Calculated properties

[MACE-MPA-0 (machine-learned potential)] MgI2 (P4/mmm) (remark: doubtful: it includes the strain energy of another functional's geometry): enthalpy of formation = -0.82 eV per atom; vs lab value: MgI2 (P-3m1): formation enthalpy -84.8 kcal/mol
[HSE06+D3(BJ)-ATM] InGaO3 (C2/m): calculated bandgap = 3.17 eV; vs lab value: band gap 3.3 eV (β-Ga2O3 type, approximate)
[DFT (LDA)] Zr4Co7Ge6 (Im-3m), (001) biaxial strain, ε = +0.8%: near-Fermi-level density of states (DOS, window half-width ≈ 0.4 eV) = 0.522 states/eV per atom
[DFT (PBE)] TiSnSe4, sheet, +0.75% biaxial strain in its plane: WF = 5.87 eV
[DFT (PBEsol)] monoclinic Ag3VO4, (001) biaxial strain, ε = -0.75% (remark: doubtful): average high-frequency dielectric constant = 7.104, long-wavelength refractive index n∞ averaged over polarisation directions = 2.665
[DFT (PBEsol)] Ga4P3Sb (Cm): cell volume per atom = 22.0 A^3/atom
[DFT (PBE)] ordered Sc0.5Ga0.5N (R-3m), (0001) biaxial strain, ε = -1%: cell volume per atom = 10.5 A^3/atom
[DFT (PBE)] Ga7AlAs8 (Cm), -1% biaxial strain in the (100) plane: lattice constant a = 14.16 Å, b lattice parameter = 8.070 Å, c lattice constant = 6.988 Å, ρ = 4.908 g/cm^3, mean nearest-neighbor separation = 2.477 Å, distance from gallium to the closest atom in its first coordination shell = 2.479 Å
[hybrid DFT (HSE06)] ScTaO4 (Cmmm): calculated Eg^dir = 4.132 eV
[PET-MAD-S 1.6 (machine-learned potential)] B5AlN6 (R3): cell volume per atom = 6.6 A^3/atom
[DFT (PBE)] GeSe, 2D sheet: E_vac − E_CBM = 3.39 eV
[DFT (PBEsol)] Sr2SnS4 (Ama2), +2.4% biaxial strain in the (010) plane, other dimensions held: mean nearest-neighbor separation = 2.565 Å, distance from sulfur to the closest atom in its first coordination shell = 2.410 Å, longest S bond length in the first coordination shell = 2.433 Å
[DFT (PBEsol)] monoclinic NaOH, ε_biax = +2.25% in the (010) plane, all other strains zero (remark: doubtful): hole effective mass (harmonic mean over directions) = 1.306 m_0
[DFT (PBEsol)] CrOCl, 2D sheet (remark: without LO-TO splitting): highest phonon wavenumber at q = 0 (without LO–TO splitting) = 605 cm^-1
[DFT (PBE)] rhombohedral GeTe, (0001) biaxial strain, ε = +0.75%: energy relative to the unstrained structure = 0.843 meV atom⁻¹, average of the two in-plane principal stresses (tension taken as positive) = 0.634 GPa
[DFT (r2SCAN)] NbSi2C3 (P3m1), -2.4% biaxial strain in the (11-20) plane: out-of-plane strain ε⊥ for the (11-20) orientation = 1.394 %
[DFT (PBE)] ordered Mg0.5Zn0.5Se (R-3m): cell volume per atom = 20.2 A^3/atom
[RPBE] InGa2As3 (I-4m2): lowest zone-center optical phonon frequency (negative if imaginary) = 58.18 cm^-1
[rVV10] Zr3Al (Pm-3n): cell volume per atom = 21.5 A^3/atom; vs lab value: Zr3Al (Pm-3m): volume 21.18 Å³/atom (diffraction)
[DFT (r2SCAN)] InAl2PAs2 (I-4m2), pressurized to 1 GPa (remark: doubtful): CBM effective mass = 0.33 m_0
[DFT (PBE)] PdMn2 (P-3m1) (remark: not the ground state): enthalpy of formation = 0.17 eV per atom
[MACE-MPA-0 (machine-learned potential)] MgSnCSe (R3m), -2.4% uniaxial strain along [11-20]: lowest zone-center optical phonon frequency (negative if imaginary) = 88.71 cm^-1
[HSE06@PBE] γ-Si3N4 (Fd-3m), +1.5% biaxial strain in the (001) plane: calculated Eg^dir = 4.455 eV; vs lab value: unstrained Si3N4 (Fd-3m): band gap 5.05 eV
[r²SCAN+rVV10] hexagonal GeSb4Te7 (P-3m1), -2.4% biaxial strain in the (0001) plane: out-of-plane strain ε⊥ for the (0001) orientation = 2.616 %